Cs5CuAs2 (No. 166)
functional: DFT (r2SCAN)
static εr: 16

Ba2ScAuO6 (Fm-3m)
functional: DFT (PBEsol)
static εr: 24

gallium nitride, +3% (10-10) biaxial strain
functional: GAM
remark: doubtful
static εr: 13
lab value: unstrained GaN (hexagonal, P63mc): static permittivity 9 (298 K)

BaCaAuSb (F-43m)
functional: DFT (PBEsol)
remark: doubtful
static εr: 44

barium telluride (No. 194), 1.5 GPa
functional: r2SCAN+D4
static εr: 11

Al2AsSbO8 (No. 65)
functional: DFT (PBEsol)
static εr: 12

Zn5S4Se (Imm2)
functional: DFT (PBEsol)
static εr: 9

RbNa2CuO2 (No. 139)
functional: DFT (PBEsol)
static εr: 14

tetragonal zinc diphosphide, +2% (001) biaxial strain
functional: DFT (PBEsol)
remark: doubtful
static εr: 11
lab value: unstrained ZnP2 (P21/c): static permittivity 9.1 (along a)

Mg4Si3GeN8 (No. 1), +1.2% [010] uniaxial strain
functional: DFT (PBEsol)
static εr: 9

ZnY2O4 (Fd-3m)
functional: DFT (r2SCAN)
static εr: 16

Cs2Zn2SnTe4 (C2/m), on the lattice of Cs2Cd2SnTe4
functional: DFT (PBEsol)
remark: doubtful
static εr: 25

MgAg2SiTe4 (I-4)
functional: DFT (PBEsol)
remark: doubtful
static εr: 12

CaBiAsO6 (No. 149), biaxially strained by +1% in the (11-20) plane, cell otherwise fixed
functional: DFT (PBEsol)
static εr: 13

Ba2LaBiO6 (No. 148)
functional: DFT (r2SCAN)
static εr: 26

KLiSe (P-6m2)
functional: DFT (PBEsol)
static εr: 8